First-principles data

Calculations on the (10-11) facet of rhombohedral AgPt in R-3m (thickness t = 4.8 Å) with r2SCAN yield an E_surf of 1.47 J/m². With MS0, we obtain for Bi substituting for Ge in Ag2HgGeSSe3 in Cm (1 in 4) (remark: doubtful: it includes the strain energy of another functional's geometry) an energy of substitution of 1.11 eV. Calculations on monoclinic MoSnSe₄ in Cm with mBEEF (remark: doubtful: it includes the strain energy of another functional's geometry) yield an E_form of -0.14 eV/atom. With PBEsol, we obtain for a neutral Pd vacancy (next to 8 Pd and 4 Sb) in Pd5Cu2Sb in C2/m (32-atom cell) an average DOS within approximately ±0.4 eV of the Fermi level of 0.417 states/eV per atom. With PBEsol, we obtain for the (10-10) facet of hexagonal CuMgAs in P6₃mc (thickness t = 7.1 Å) (remark: doubtful) a workfunction of 4.36 eV. Calculations on the (11-20) surface of BaSrCuGe in R3m (10.8 Å film) with LDA yield a computed band-gap energy of 0.00 eV. Calculations on a neutral Se interstitial in NaCuMnSe2 in Cm (30-atom cell, from the pure elements) with BEEF-vdW (remark: doubtful: it includes the strain energy of another functional's geometry) yield an E_form of 2.62 eV. Calculations on K5LiAs2 in R-3m with PBEsol yield a bulk modulus K of 16 GPa. Calculations on a neutral Ge vacancy (site 13 of 13) in rhombohedral SnGe₁₃ in R3m (42-site supercell) with r2SCAN (remark: doubtful) yield a total spin magnetic moment of the cell of 0.217 μB and a maximum site-projected spin moment of 0.028 μB. Calculations on the (100) surface of SrIr2In2 in I4/mmm (6.7 Å film) with r²SCAN+SOC yield an average DOS within approximately ±0.2 eV of the Fermi level of 0.457 states/eV per atom. Calculations on a neutral Se vacancy (site 1 of 4) in Cd3SSe2 in P3m1 (36-atom cell, from the pure elements) with PBEsol yield an E_form of 2.65 eV. With PBEsol, we obtain for hexagonal Pd₆Ca₂Sb₃ in P-62m an average volume per atom of 20.3 Å^3/atom. With HISS, we obtain for Nb replacing Hf in cubic Co₇Hf₄Ge₆ in Im-3m (substitution level 1/8) a spin polarization P close to the Fermi level of 33.39 %, a total spin magnetic moment of the cell of 9.161 μB and a maximum site-projected spin moment of 1.682 μB. With OFR2, we obtain for Fe replacing Rh (4-fold site) in hexagonal Rh₆YSi₄ in P-6m2 (substitution level 1/18) an average DOS within approximately ±0.4 eV of the Fermi level of 0.424 states/eV per atom. With rVV10, we obtain for tetragonal ZnNi₂Y₃ in P4/mmm (remark: doubtful: it includes the strain energy of another functional's geometry) an E_form of -0.40 eV/atom. Calculations on the (001) facet of orthorhombic Zn₈Ag₂Ir in Immm (thickness t = 5.7 Å) with r2SCAN yield an average nearest-neighbor distance of 2.577 Å, a separation of the film's two opposite outermost atomic planes of 4.541 Å and a shortest interatomic distance of 2.565 Å. With mBEEF, we obtain for orthorhombic SnLi₄O₄ in Cmcm an average volume per atom of 10.4 Å^3/atom. With HSE06, we obtain for orthorhombic Zn₄SSe₂Te in Amm2 an average volume per atom of 23.7 Å^3/atom. Calculations on the (110) facet of tetragonal Ti₃Se in I-4 (thickness t = 14.2 Å) with LDA (remark: doubtful: it includes the strain energy of another functional's geometry) yield an E_surf of 1.73 J/m². Calculations on the (001) facet of monoclinic Zn₃Rh₂Ca₄ in C2/m (thickness t = 13.1 Å) with PBEsol (remark: doubtful) yield an average DOS within approximately ±0.2 eV of the Fermi level of 0.625 states/eV per atom. Calculations on an isolated sheet of monoclinic Nb₂ZrTe₆ in C2/m (N = 2 layers) with optB86b-vdW yield a computed band-gap energy of 0.00 eV. Calculations on a neutral Ba vacancy in orthorhombic Zn₄PtBa in Pmma (24-site supercell) with r2SCAN yield an average DOS within approximately ±0.4 eV of the Fermi level of 0.449 states/eV per atom. Calculations on Sc3Ag2Ga4 in C2/m with r²SCAN+rVV10 yield an average DOS within approximately ±0.2 eV of the Fermi level of 0.533 states/eV per atom. With mBEEF, we obtain for Sb replacing Ge in tetragonal AlFeGe in I4mm (substitution level 1/9) (remark: doubtful: it includes the strain energy of another functional's geometry) an energy of substitution of 1.28 eV. Calculations on the (010) surface of RaCoN3 in C2/m (8.9 Å film) with HISS yield a conduction band minimum below the vacuum level of 2.16 eV. With HSE06, we obtain for the (010) surface of Rb2LiVS4 in Fddd (6.5 Å film) an E_surf of 0.17 J/m². With HSE06, we obtain for As substituting for V in B-V2O5 in C2/c (1 in 8) a unit-cell edge length a of 11.84 Å, a b lattice parameter of 4.652 Å, a c of 5.279 Å, an average distance from the dopant site to its 3 nearest neighbors of 1.783 Å and a ΔV/V (per-atom volumes) of -1.180 %. With GW (G₀W₀@r²SCAN), we obtain for Ta substituting for Nb in SnNb2O6 in C2/c (1 in 8) a computed largest energy gap near the Fermi level of 3.275 eV and a computed HOMO-LUMO energy gap ΔEHL of 3.275 eV. When undoped SnNb2O6 (C2/c) is measured, the optical gap is 2.33 eV (roughly, with about 2.45 eV in most powders from a flux, at an unstated temperature, by diffuse reflectance). Calculations on tetragonal Zn₂Rh₅Ti in I4/mmm with HSE06 (remark: doubtful: it includes the strain energy of another functional's geometry) yield an E_form of -0.63 eV/atom. With r2SCAN, we obtain for a neutral H interstitial in MgIn4Ga4 in I4/mmm (27-atom cell, from the pure elements) (remark: doubtful) an E_form of 1.24 eV. With HSE06, we obtain for monoclinic Sn₂InPd₃ in C2/m an average DOS within approximately ±0.4 eV of the Fermi level of 0.383 states/eV per atom. With HSE06, we obtain for trigonal FeHf₆Ge₂ in P31m an average DOS within approximately ±0.4 eV of the Fermi level of 0.752 states/eV per atom.